r2SCAN run on scandium yttrium nitride Sc4YN5 [No. 12] finished: mean atomic volume = 12.1 Å³ per atom
PBE0 run on indium aluminum nitride InAlN2 [No. 31] finished: calculated bandgap = 2.73 eV [observed: Al0.5In0.5N (alloy, wurtzite, P63mc): optical gap 2.56 eV (film, sputtered on sapphire, degenerate n-type 10^20-10^21 cm-3, Burstein-Moss shifted)]
PBEsol run on IrFe2Ni intermetallic [No. 123] finished: net spin moment = 1.67 μB/atom
rev-vdW-DF2 run on tungsten molybdenum selenide WMoSe4 [No. 187], Fe substituting for Mo (Fe_Mo), site fraction 1/4 finished: M_tot per cell = 2 Bohr magnetons, maximum site-projected spin moment = 1.881 Bohr magnetons
HSE06 run on hexagonal diamond silicon(11-20) [No. 194], 11.4 Å film with H-terminated surfaces finished: electron affinity (EA) = 3.27 eV
RPBE run on Ga2Al2NAs2P [No. 8] (remark: doubtful: it includes the strain energy of another functional's geometry) finished: ΔH_mix relative to Ga2Al2NP3 (Cm) and Ga2Al2NAs3 (Cm) = 23.32 meV/atom
PBE+D4 run on InGaSSe [No. 160], 2D sheet, layer count 3 (remark: doubtful) finished: electron affinity (EA) = 4.93 eV
PBE run on tin platinum selenide SnPtSe4, 2D sheet finished: effective mass of electrons = 0.46 mₑ
r2SCAN run on In3Ga3As5Sb [No. 156], neutral Ga vacancy (V_Ga) (site 1 of 3), supercell size: 36 atoms finished: average outward movement of the atoms coordinating the defect site = -0.093 angstrom, displacement d_max of the most displaced host atom = 0.316 angstrom
PBEsol run on gallium aluminum arsenide Ga2AlAs3 [No. 156], (11-20) surface plane, 4.0 Å slab finished: ionization potential (IP) = 5.39 eV
PBEsol run on rock-salt nickel oxide(110), 7.3 Å slab (remark: not the ground state; doubtful) finished: DOS near EF (about ±0.2 eV) = 0.747 states/eV per atom, spin polarisation near the Fermi level = -16.62 %, maximum site-projected spin moment = 1.132 Bohr magnetons
PBE+D3(BJ) run on In2SbBi [No. 99], 2D sheet, layer count 1 finished: ⟨dNN⟩ = 2.979 angstrom, vertical height h between the lowest and highest atoms = 3.857 angstrom, cell length a = 4.589 angstrom
PBEsol run on NaCl-type strontium telluride(110), 7.0 Å slab finished: calculated bandgap = 0.98 eV [observed: bulk SrTe (Fm-3m): smallest direct gap 3.6 eV (optical spectroscopy)]
RPBE run on In2AlNP2 [No. 156] (remark: doubtful: it includes the strain energy of another functional's geometry) finished: formation enthalpy = -0.08 eV/atom
PBE run on tantalum pentoxide, (010) surface slab, ~13 Å thick, outermost O replaced by Se finished: work function = 4.30 eV
PBE run on bixbyite gallium oxide, H substituting for O (H_O), site fraction 1/24 finished: calculated width of the largest electronic gap close to EF = 2.373 eV, calculated HOMO-LUMO gap = 0.000 eV [observed: undoped Ga2O3 (monoclinic beta, C2/m): band gap 4.56 eV (ceramic, UV-vis absorption)]
SevenNet-l3i5 (machine-learned potential) run on GeSb2Se2Te2 [No. 166] finished: Hill shear modulus = 12.29 GPa, modulus of elasticity (Hill average) = 34.01 GPa, elastic stiffness c11 = 66.72 GPa, elastic stiffness c12 = 37.75 GPa, elastic stiffness c13 = 42.39 GPa, elastic stiffness c33 = 61.28 GPa
PBEsol run on gallium selenide, neutral Se vacancy (V_Se) in a sheet, -0.8% in-plane biaxial strain, 36-atom supercell finished: calculated width of the largest electronic gap close to EF = 0.961 eV, calculated HOMO-LUMO gap = 0.961 eV
PBE+D3(BJ) run on Rb4HCl3 [P4/mmm], (110) surface, 6.5 Å film finished: calculated bandgap = 3.14 eV
PBE0@PBE run on gallium aluminum nitride GaAlN2 [No. 26], (010) surface plane, 16.3 Å slab finished: calculated bandgap = 4.39 eV
PBE run on Hf3TiO8 [Immm] finished: low-frequency dielectric constant = 68.1
PBE run on ZnSiP2 [R3m], (11-20) surface, 5.7 Å film finished: DOS near EF (about ±0.2 eV) = 0.355 states/eV per atom
PBEsol run on Al2NP [No. 160], neutral N vacancy (V_N), supercell size: 28 atoms (remark: doubtful: the moment doesn't fit the electron count, so bands are partly filled on this k-mesh) finished: M_tot per cell = 0.789 Bohr magnetons, maximum site-projected spin moment = 0.036 Bohr magnetons
PBEsol run on MgNi2Ga [Fm-3m], (110) surface, 8.3 Å film finished: DOS near EF (about ±0.2 eV) = 0.508 states/eV per atom